| Compound | Space group | Case | Method | Calculated Eg [eV] | observed |
|---|---|---|---|---|---|
| YbAl3 | - | (311) film, about 8 Å thick, with Pb for the outermost Al | PBEsol | 0.00 | - |
| BaPdIn(10-10) slab | P-62m | film 13.4 angstroms in thickness | PBEsol | 0.00 | - |
| XA-type Mn2CoGa(110) slab | - | film 4.0 angstroms in thickness | HSE06 | 0.00 | bulk Mn2CoGa (F-43m): band gap = 0 eV (metallic, no gap) |
| ordered CaHf1.5Zr0.5Ir2 | C222 | - | HSE06 | 0.00 | - |
| L12 ScRh3(111) slab | - | film 9.0 angstroms in thickness | rVV10 | 0.00 | - |
| CrAs2(100) slab | C2/m | film 7.6 angstroms in thickness | PBEsol+DMFT | 0.00 | - |
| Pd(0001) slab | R-3m | film 13.6 angstroms in thickness | HSEsol | 0.00 | bulk Pd (Fm-3m): band gap = 0 eV (a metal, no gap) |
| YS2(010) slab | C2/m | film 8.5 angstroms in thickness | HISS+SOC | 3.33 | - |
| ordered Zr0.5Ti0.5AsTe0.75Se0.25 | C2 | - | N12 | 0.00 | - |
| K2Li2ThS4(010) slab | C2/m | film 4.1 angstroms in thickness | PBEsol | 2.68 | - |
| MgIn2P2(10-10) slab | P6_3/mmc | film 10.2 angstroms in thickness | PBEsol | 0.00 | - |
| Rh2NiZn3 | P-3m1 | (10-10) surface, 7.2 Å film | HSE06 | 0.00 | - |
| Ag4Al3GaS8 | C2 | - | HSE06 | 2.92 | - |
| ordered Cs0.5Na0.5Mg0.75Cd0.25Sb | Cm | - | HSE06 | 1.15 | - |
| MoMnAs | F-43m | (110) surface, 7.9 Å film | r²SCAN+rVV10 | 0.00 | - |
| Ta3Ir3RuAl | I4/mmm | - | PBEsol | 0.00 | - |
| SrGaSb(110) slab | Pnma | film 8.3 angstroms in thickness | HSE06 | 0.00 | - |
| Sc3Ru2NiSn3 | - | (10-10) film, about 13 Å thick (on the ordered crystal's own axes), with Ti for the outermost Sc | PBEsol | 0.00 | - |
| GaSBr | Pmn2_1 | nanosheet, 1L | SCAN | 2.91 | - |
| GdVO4 | - | (100)-oriented film, ca. 7 Å thick | HISS | 5.32 | - |
| V2ZnN(10-10) slab | P6_3/mmc | film 12.4 angstroms in thickness | HISS | 0.00 | - |
| BaMgPdAl(11-20) slab | R3m | film 8.9 angstroms in thickness | r²SCAN+SOC | 0.00 | - |
| HfTi2N2(010) slab | Immm | film 4.1 angstroms in thickness | HSE12s+SOC | 0.00 | - |
| Sc3Pt4In(10-10) slab | R-3m | film 5.3 angstroms in thickness | r²SCAN+SOC | 0.00 | - |
| Hf4Mn(110) slab | I4/m | film 10.9 angstroms in thickness | PBEsol+DMFT | 0.00 | - |
| CaPdTeO6 | P312 | - | HSE06 | 3.60 | - |
| Sn2Se3 | P-3m1 | - | r²SCAN+D3(BJ) | 0.00 | - |
| ZrNbSb | Pnma | - | LDA | 0.00 | - |
| BeZnS2(100) slab | Pmn2_1 | film 10.8 angstroms in thickness | HSE12s | 4.18 | - |
| MnAuAg | I4mm | (110) surface, 11.8 Å film | HSE06 | 0.00 | - |
| SrCa2Zn5Ga4 | C2 | - | r2SCAN | 0.00 | - |
| Zr6C5O | C2/m | (010) surface, 9.9 Å film | r2SCAN | 0.00 | - |